Li2MgPbSe3S [P1, No. 1] was studied in DFT-LDA, where its volume per atom equals 24.2 Å³/atom.

When unstrained K2AgSb (C2221) is measured, the volume is 33.97 Å³/atom (diffraction). Within DFT (PBEsol), K2AgSb [Cmcm, No. 63] (uniaxial strain ε = -1.5% along [100]) is found to have a volume per atom of 32.7 Å³/atom.

Within SevenNet-0 (machine-learned potential), ordered K1.5Na0.5O [P-4m2, No. 115] is found to have a volume per atom of 20.6 Å³/atom.

Within DFT (PBEsol), Y3HfZn4 [P4/mmm, No. 123] is found to have a volume per atom of 20.6 Å³/atom.

Within r2SCAN meta-GGA, Ba2ScSnO6 [Fm-3m, No. 225] is found to have a volume per atom of 14.4 Å³/atom.

Within r2SCAN+rVV10, KNa2Au3SbP [R3m, No. 160] is found to have a volume per atom of 24.3 Å³/atom.

Experimentally, HfO2 (P21/c) has a volume of 11.53 Å³/atom (diffraction). Within r2SCAN meta-GGA, rutile hafnium dioxide is found to have a volume per atom of 12.6 Å³/atom.

Within r2SCAN meta-GGA, ordered Si0.5Ge0.125Sn0.375 [P2, No. 3] (uniaxial strain ε = +2.4% along [001]) is found to have a volume per atom of 25.8 Å³/atom.

SrPdO3 [C2/m, No. 12] (-1% biaxial strain parallel to (010)) was studied in DFT-LDA, where its volume per atom equals 12.7 Å³/atom.

Within HISS, AgGaCl3Br [P1, No. 1] (uniaxial strain ε = -1% along [100]) is found to have a volume per atom of 32.9 Å³/atom.

Within PET-OMAD-S (machine-learned potential), SnSi3Ge3C [Cm] is found to have a volume per atom of 19.3 Å³/atom.

Within N12, ordered GaP0.6Sb0.4 [R3m, No. 160] is found to have a volume per atom of 23.1 Å³/atom.